Simulation summary

At the MS2 level, A15 Ti3Ir shows a length of lattice vector a of 4.985 angstrom. As measured, it has a = 5.012 Å (experimental value quoted from ICSD 641115).
At the DFT-PBEsol level, NaCl-type YbSe shows a length of lattice vector a of 5.728 angstrom. When YbSe (Fm-3m) is measured, a = 5.934 Å.
According to DFT-r2SCAN, Mg2Cu in Fddd has a length of lattice vector a of 5.226 angstrom, a unit-cell edge length b of 8.967 angstrom and a cell parameter along the c axis of 18.220 angstrom. Experiment gives Mg2Cu (Fddd) a = 5.284, b = 9.07, c = 18.25 Å (diffraction, on the paper's own axes).
At the LAK level, alpha-Cd3P2 shows a length of lattice vector a of 8.941 angstrom and a cell parameter along the c axis of 12.553 angstrom. As measured, Cd3P2 (P42/nmc) has a = 8.76, c = 12.3 Å (Zn3P2 type).
According to LAK, scheelite LiGdF4 has a length of lattice vector a of 5.213 angstrom and a cell parameter along the c axis of 11.043 angstrom.
At the PBE0 level, YAG (Y3Al5O12) shows a length of lattice vector a of 11.994 angstrom. In experiments on it, a = 12 Å (cubic).
According to optB86b-vdW, ZnSO4·7H2O in P212121 has a length of lattice vector a of 6.686 angstrom, a unit-cell edge length b of 11.826 angstrom and a cell parameter along the c axis of 11.972 angstrom.
At the AM05 level, tetragonal CeC2 in I4/mmm shows a length of lattice vector a of 3.708 angstrom and a cell parameter along the c axis of 6.254 angstrom. Experimentally, it has a = 3.88, c = 6.46 Å (CaC2 type).
According to BLYP, CsGeB3O7 in Pna21 has a length of lattice vector a of 9.789 angstrom, a unit-cell edge length b of 10.604 angstrom and a cell parameter along the c axis of 7.149 angstrom. In the lab, it shows a = 9.542, b = 9.823, c = 7.009 Å (293 K, diffraction, on the paper's own axes).
According to DFT-PBE, L21 Ni2HfAl has a length of lattice vector a of 6.097 angstrom. In the lab, it shows a = 6.081 Å (Cu2MnAl type).
According to PBE+D3, fangite (Tl3AsS4) (remark: D3 may have made this false) has a length of lattice vector a of 9.058 angstrom, a unit-cell edge length b of 11.086 angstrom and a cell parameter along the c axis of 9.373 angstrom. In the lab, it shows a = 8.894, b = 10.855, c = 9.079 Å (diffraction, on the paper's own axes).
According to r2SCAN0, Rb4Ge(P2S6)2 in C2/c has a length of lattice vector a of 12.498 angstrom, a unit-cell edge length b of 8.193 angstrom, a cell parameter along the c axis of 23.751 angstrom and a ∠(a, c) of 101.08 deg.
At the r2SCAN+D4 level, ThSi2-type BaGe2 in I41/amd shows a length of lattice vector a of 4.773 angstrom and a cell parameter along the c axis of 14.679 angstrom. Experiment gives it a = 4.769, c = 14.737 Å (diffraction).
According to BLYP, CsH2PO4 in P21/m has a length of lattice vector a of 5.038 angstrom, a unit-cell edge length b of 6.598 angstrom, a cell parameter along the c axis of 8.275 angstrom and a ∠(a, c) of 109.50 deg. Measurements on CsH2PO4 (P21/m) find a = 7.899, b = 6.325, c = 4.89 Å (200 K, experimental value quoted from Frazer et al., on the paper's own axes).
At the rVV10 level, Tl2CeP2S7 in P21/c shows a length of lattice vector a of 9.122 angstrom, a unit-cell edge length b of 6.779 angstrom, a cell parameter along the c axis of 20.841 angstrom and a ∠(a, c) of 107.37 deg.
According to SCAN, zinc-blende InP in F-43m has a length of lattice vector a of 5.892 angstrom. When it is measured, a = 5.869 Å (zincblende, table headed low temperature).